Simulation summary

CHGNet 0.3.0 (machine-learned potential) run on calcium nickel oxide CaNi₄O₈ (#166), biaxially strained by -1.2% in the (0001) plane finished: cell volume per atom = 12.0 A^3/atom
PET-OMat-S (machine-learned potential) run on Mn-Co-Pd-Ni compound MnCoPd₃Ni₃ (#115), biaxially strained by +3% in the (100) plane finished: cell volume per atom = 13.2 A^3/atom
CHGNet 0.3.0 (machine-learned potential) run on vanadium gallium sulfide V₄GaS₈ (#216), biaxially strained by -0.8% in the (110) plane finished: cell volume per atom = 17.5 A^3/atom [measured: unstrained V4GaS8 (F-43m): volume 17.34 Å³/atom (diffraction)]
DFT-r2SCAN run on Sn₂ZrSiGe₄ (#6) finished: cell volume per atom = 27.2 A^3/atom
PBE+D3(BJ) run on vanadium chloride VCl₂ (#12), biaxially strained by -2% in the (001) plane finished: cell volume per atom = 19.7 A^3/atom
PET-OMat-S+D3(BJ) (machine-learned potential) run on cadmium chloride CdCl₂ (#166), biaxially strained by -1.5% in the (0001) plane finished: cell volume per atom = 24.8 A^3/atom [measured: unstrained CdCl2 (R-3m): volume 24.94 Å³/atom (diffraction)]
SevenNet-l3i5 (machine-learned potential) run on Pb2ZrTiO6 (P4/mmm) finished: cell volume per atom = 13.8 A^3/atom
PET-OMat-S (machine-learned potential) run on Mg₂AsI (#156), biaxially strained by -0.75% in the (101̄0) plane finished: cell volume per atom = 27.0 A^3/atom